Simulation summary

Experiment gives BBrO3Pb2 (P321) a band gap of 3.33 eV (UV absorption edge). With DD-r2SCANH, we obtain for BBrO₃Pb₂ (space group P321, no. 150) a calculated E_g (direct) of 5.205 eV.

With PET-OMat-S (machine-learned potential), we obtain for CoCuPt₄Ru₂ (space group P4/mmm, no. 123) ((001) biaxial strain, ε_∥ = -1.5%, ε_⊥ = 0) a strain energy E_s of 10.64 meV atom⁻¹ and an average of the two in-plane principal stresses (tension taken as positive) of -8.367 GPa.

Calculations on CsOS₂V₂ (space group P4/mmm, no. 123) with hybrid DFT (HSE06) yield a net magnetization of 0.00 μB per atom.

As measured, unstrained In3Te4 (hR7, R-3m) has a = 4.27, c = 40.9 Å. Calculations on In₃Te₄ (space group R3̄m, no. 166) (uniaxial strain ε = +1.5% along [0001]) with r2SCAN+D3(BJ) yield an a-axis lattice constant of 4.261 Å, a c-axis lattice parameter of 41.87 Å, a calculated density of 6.470 g cm⁻³, a mean NN distance of 2.933 Å, a min. In–1NN distance of 2.863 Å and a d_max from In to its first coordination shell of 3.214 Å.